Calculated properties

[DFT (LDA)] CoSnH3 (space group Cmcm, no. 63), +3% uniaxial strain along [001]: V/N = 9.6 Å3/atom
[rSCAN] WTiSeTe3 (space group P3m1) (remark: doubtful: it includes the strain energy of another functional's geometry): formation enthalpy = -0.51 eV atom⁻¹
[DFT (LDA)] Hf2Rh (space group I4/mcm, no. 140), +1% biaxial strain in the (100) plane: electronic DOS in a window of about ±0.2 eV centered on the Fermi energy = 1.106 states/eV per atom
[DFT (PBEsol)] InAlPSb (space group Pmm2, no. 25): longest center-to-vertex distance in the Al coordination polyhedron = 2.634 angstrom
[DFT (PBE)] HfTiGe2 (space group Pmn21, no. 31), on the lattice of HfTiSi2: electronic DOS in a window of about ±0.2 eV centered on the Fermi energy = 0.242 states/eV per atom
[optB88-vdW] TaNiAl2 (space group I4/mmm), at 3 GPa: electronic DOS in a window of about ±0.2 eV centered on the Fermi energy = 0.842 states/eV per atom, Fermi velocity averaged over the Fermi surface = 2.628 10⁵ m/s
[HSE06@PBE] Na2KS3 (space group Amm2, no. 38): calculated minimum direct energy gap = 2.732 eV
[DFT (PBE)] vacancy-ordered double perovskite K2SnBr6 (space group Fm-3m, no. 225), -1.5% biaxial strain in the (110) plane: crystallographic density D_x = 3.574 g/cm^3, average nearest-neighbor distance = 2.895 angstrom, shortest Sn–neighbor distance in the first coordination shell = 2.638 angstrom, longest center-to-vertex distance in the Sn coordination polyhedron = 2.644 angstrom, out-of-plane strain ε_⊥ for the (110) orientation = 1.325 %; vs expt.: unstrained K2SnBr6 (phase not stated): density 3.78 g/cm³
[DFT (r2SCAN)] zinc-blende AgI (remark: without LO-TO splitting): top zone-centre optical mode = 96 1/cm; vs expt.: AgI (P63mc): highest zone-centre phonon 112 cm⁻¹ (nanostructure, Raman scattering)
[PBE+D3(BJ)] Cd2SeSO8 (space group Amm2, no. 38), +1.6% biaxial strain in the (001) plane, other dimensions held: directionally averaged hole effective mass (harmonic mean) = 1.883 m_0, strain energy per atom = 3.540 meV/atom, average in-plane stress (σ_xx + σ_yy)/2 (tensile > 0) = 2.377 GPa
[DFT (r2SCAN)] CeHf3Si4 (space group Pm, no. 6) (remark: doubtful): electronic DOS in a window of about ±0.2 eV centered on the Fermi energy = 0.569 states/eV per atom
[DFT (PBEsol)] Ba2HgCuO4 (space group P4/mmm, no. 123): formation enthalpy = -1.68 eV atom⁻¹
[DFT (r2SCAN)] LaTaN2O (space group Fmmm, no. 69), +2% uniaxial strain along [010], other dimensions held: strain energy per atom = 5.704 meV/atom, axial stress under uniaxial loading (tensile positive) = 7.146 GPa
[MACE-MPA-0 (machine-learned potential)] Rb2Pd3Te4 (space group Fddd, no. 70), +3% uniaxial strain along [100]: V/N = 32.1 Å3/atom
[DFT (PBEsol)] NaSr2SiI (space group P4mm), +1% uniaxial strain along [001]: mean ε_trans = -0.038 %
[WC] Mg2CdZnO4 (space group P3m1, no. 156), -1% biaxial strain in the (11-20) plane: strain energy per atom = 1.052 meV/atom, average in-plane stress (σ_xx + σ_yy)/2 (tensile > 0) = -1.279 GPa